1. CsNaF2 (space group #166), +1% equibiaxial strain in (0001): DFT-PBE low-frequency dielectric constant 13
2. ScTi3N4 (space group Pm-3m), +2% biaxial strain in the (001) plane: PET-OMAD-S (machine-learned potential) E(ε) − E(0) 12.88 meV per atom, average in-plane stress (σxx + σyy)/2 (tensile > 0) 10.08 GPa
3. Mg2CdIn2SiO8 (space group #8), +1.6% equibiaxial strain in (001): DFT (r2SCAN) CBM effective mass 0.29 m₀
4. ilmenite-type manganese metastannate, under 3 GPa pressure: rigid-ion Morse (force field) volume 12 Å3/atom [experimental value: MnSnO3 (R-3) at ambient pressure: volume 12.02 Å³/atom (diffraction)]
5. In2GaAlO6 (space group R3): RPBE theoretical direct gap Eg,dir 2.177 eV
6. CaCNP (space group R3m): vdW-DF-cx (remark: doubtful: it includes the strain energy of another functional's geometry) formation energy -0.4 eV atom⁻¹
7. ZnNi3O4 (space group #166), +2% equibiaxial strain in (0001): PET-OMat-S (machine-learned potential) E(ε) − E(0) 7.567 meV per atom, average in-plane stress (σxx + σyy)/2 (tensile > 0) 6.325 GPa
8. WMoS3Se (space group #160), +1.5% equibiaxial strain in (0001): GFN1-xTB (tight binding) CBM effective mass 0.74 m₀
9. Ru2Cu3 (space group #166): SevenNet-l3i5 (machine-learned potential) C44 35.47 GPa, polycrystalline Poisson's ratio ν (Hill average) 0.372, longitudinal wave speed cL in a polycrystal 4.885 km s⁻¹, polycrystalline transverse sound velocity 2.207 km s⁻¹, Debye temperature from elastic constants 315.0 K
10. LiF (space group Fm-3m), +1% biaxial strain in the (001) plane: RPBE+D3 theoretical band gap Eg 8.9 eV [experimental value: unstrained LiF (Fm-3m): band gap 13.6 eV (direct, at zone centre)]
11. ZnP2O6 (space group Cc), +2% uniaxial strain along [100]: HSE06@PBE theoretical band gap Eg 6.8 eV
12. InAl2B3N6 (space group #38): PET-OMAD-S+D3(BJ) (machine-learned potential) formation energy -0.5 eV atom⁻¹
13. B2 ZrRu (space group Pm-3m), at 6 GPa: DFT-PBEsol volume 16 Å3/atom [experimental value: ZrRu (Pm-3m) at ambient pressure: volume 17.21 Å³/atom (diffraction)]
14. hexagonal boron nitride, uniaxial strain ε = -2.4% along [11-20]: HSE06@PBE theoretical direct gap Eg,dir 4.883 eV [experimental value: BN (hexagonal (layered), P63/mmc): smallest direct gap 6.42 eV (film, 300 K, photocurrent excitation spectroscopy)]
15. BaAu2 (space group #191): DFT (r2SCAN) a 4.847 Å, c 4.177 Å, crystallographic density Dx 10.38 g/cm3, mean nearest-neighbor separation 3.030 Å [experimental value: a = 4.804, c = 4.119 Å (diffraction)]
16. Sn3GeO8 (space group P2/m): hybrid DFT (HSE06) theoretical band gap Eg 3.4 eV
17. zirconium titanate (space group #31), -0.5% equibiaxial strain in (001): PET-OMat-S (machine-learned potential) volume 12 Å3/atom
18. InGa2As3 (space group #119), -1.2% equibiaxial strain in (001): DFT (r2SCAN) theoretical direct gap Eg,dir 0.545 eV
19. ZrTiSeS3O2, atomically thin sheet, ε_biax = +1% in plane: hybrid DFT (HSE06) theoretical band gap Eg 1.7 eV
20. B2 LaMg (space group #221), +1% equibiaxial strain in (110): DFT-PBEsol density of states within about 0.2 eV of the Fermi energy 1.002 states/eV per atom, mean Fermi speed 3.633 10⁵ m/s, E(ε) − E(0) 1.742 meV per atom, average in-plane stress (σxx + σyy)/2 (tensile > 0) 0.834 GPa
21. PtZn3Se3Te (space group #123): MS2 (remark: doubtful: it includes the strain energy of another functional's geometry) formation energy -0.2 eV atom⁻¹
22. LiSrTiH6 (space group #216): PET-OMat-S (machine-learned potential) incompressibility 36 GPa
23. CuAl7 (space group #47): MACE-MPA-0 (machine-learned potential) volume 16 Å3/atom
24. Al2NP (space group #156), -2% equibiaxial strain in (0001): DFT (LDA) volume 14 Å3/atom